DFT results

With r2SCAN, we obtain for Ba2Gd(CO3)2F3 [Pbcn] a mean atomic volume of 14.1 Å3/atom. In the lab, Ba2Gd(CO3)2F3 (Pbcn) shows a volume of 14.06 Å³/atom (diffraction).

With r2SCAN, we obtain for tetragonal Ho2SbO2 [I4/mmm, #139] an elastic stiffness constant C11 of 153 GPa, an elastic stiffness constant C12 of 82.6 GPa, an elastic stiffness constant C13 of 39.8 GPa, an elastic stiffness constant C33 of 134 GPa, an elastic stiffness constant C44 of 23.7 GPa and an elastic stiffness constant C66 of 65.8 GPa.